Sr2TiNbSe6 (space group P-3m1), on the lattice of Ba2TiNbSe6 by PBEsol → average nearest-neighbour interatomic distance 2.757 angstrom, average Sr-site bond length (12 nearest neighbors) 3.513 angstrom
FeCo (space group P-6m2) by PBEsol → V/N 9.8 Å^3/atom [observed: FeCo (Pm-3m): volume = 11.66 Å³/atom (diffraction)]
Mg3ZnF8 (space group Immm) by PBE → total-energy difference E − E(ordered Cmmm) 0.294 meV atom⁻¹
Al2NP (space group Cm) by PBEsol+D3 → formation enthalpy -0.84 eV per atom
Cu3VO4 (space group I-42m), +1% uniaxial strain along [100] by MACE-MPA-0 (machine-learned potential) → V/N 12.2 Å^3/atom
Na2HfMoO6 (space group R3) by PBEsol (remark: doubtful) → electron band mass 0.59 m_e
TiZr2Ta5Si4 (space group Cmm2), -2% uniaxial strain along [010] by r²SCAN → V/N 16.5 Å^3/atom
TiVGeSi3 (space group C2), +0.8% uniaxial strain along [001] by PET-MAD-S 1.6 (machine-learned potential) → E(ε) − E(0) 0.907 meV atom⁻¹, uniaxial tensile stress (negative in compression) 2.623 GPa
brucite-type H2NiO2, +0.75% biaxial strain in the (0001) plane by rev-vdW-DF2 → maximum atom-resolved spin moment 1.588 μ_B, E(ε) − E(0) 0.426 meV atom⁻¹, avg. in-plane stress (+ = tension) 1.606 GPa [observed: unstrained H2NiO2 (beta, brucite type, P-3m1): ordered moment = 2 μB (powder, for Ni, neutron diffraction)]
zinc-blende GaN (space group F-43m), -1.5% uniaxial strain along [111] by LDA → V/N 11.0 Å^3/atom [observed: unstrained GaN (P63mc): volume = 11.52 Å³/atom (diffraction)]
TlSe-type KInS2, on the lattice of TlInS2 by PBEsol → computed direct band gap 2.225 eV
MgZnO2 (space group P-4m2), +0.75% biaxial strain in the (001) plane by PBE → lattice strain Δd/d0 of the (001) planes -1.166 %
BiSbSe3, 2D slab, +1% uniaxial strain along a shortest lattice vector by HSE06@PBE → computed direct band gap 1.474 eV
Rb3TaO8 (space group I-42m) by SevenNet-l3i5+D3(BJ) (machine-learned potential) → formation enthalpy -1.49 eV per atom
Li3InAs2Mo2O14 (space group P-1) by r²SCAN → electron band mass 3.72 m_e
Cu3NbSe2S2 (space group Cmm2) by r²SCAN → computed VBM–CBM gap 1.63 eV